{"compound": "In2GaAsSb2", "space_group": "P3m1", "system": "+1% uniaxial strain along [1-100]", "method": "PBE", "lattice constant a [Å]": 4.521, "lattice constant c [Å]": 10.99, "density [g/cm³]": 5.311, "mean distance to the nearest neighbour [Å]": 2.696, "shortest distance from Sb to its first shell of neighbours [Å]": 2.686, "longest distance from Sb to its first shell of neighbours [Å]": 2.881}
{"compound": "hexagonal V2Ti3Ge3", "space_group": "P6_3/mcm", "method": "MACE-MPA-0 (machine-learned potential)", "lowest optical phonon at the zone centre (negative if imaginary) [cm⁻¹]": 96.87}
{"compound": "trigonal ordered In0.25Ga0.25Al0.5N", "space_group": "P3m1", "system": "+2% biaxial strain in the (11-20) plane, other dimensions held", "method": "HSE06@PBE", "calculated smallest direct gap [eV]": 1.857}
{"compound": "trigonal SnO2", "space_group": "P3_221", "method": "HSE06", "calculated band gap [eV]": 3.35, "experiment": "SnO2 (P42/mnm): band gap = 3.6 eV (300 K, optical)"}